| formula | space group | functional | volume per atom [A^3/atom] | lab value |
|---|---|---|---|---|
| beta-zinc borate phosphate | - | r2SCAN | 11.1 | volume = 11.26 Å³/atom (294 K, diffraction) |
| GeO | P21/c | vdW-DF3-opt2 | 16.1 | - |
| Ce2Ir5B2 | R-3m | PBE | 15.4 | volume = 15.16 Å³/atom (diffraction) |
| NiPb$_2$F$_6$ | I4/mmm | r2SCAN+U | 13.6 | - |
| K$_6$Cs$_{20}$Si$_6$O$_{25}$ | R3 | r2SCAN | 24.8 | - |
| ScPa$_9$ | P4/nmm | r2SCAN | 24.6 | - |
| PtMgAs | F$\bar{4}$3m | r2SCAN | 18.5 | - |
| Pt$_2$Gd$_3$Ca$_2$Sb | I$\bar{4}$2m | r2SCAN | 26.8 | - |
| Cu$_3$DySr$_2$O$_6$ | P4/mmm | r2SCAN | 13.7 | - |
| AgLaTe$_2$ | P$\bar{4}$2$_1$m | r2SCAN+rVV10 | 33.1 | - |
| Ta$_4$ZnLiO$_{12}$ | Cmmm | r2SCAN | 11.5 | - |
| SrCa3O4 | Cmmm | r2SCAN+rVV10 | 14.5 | - |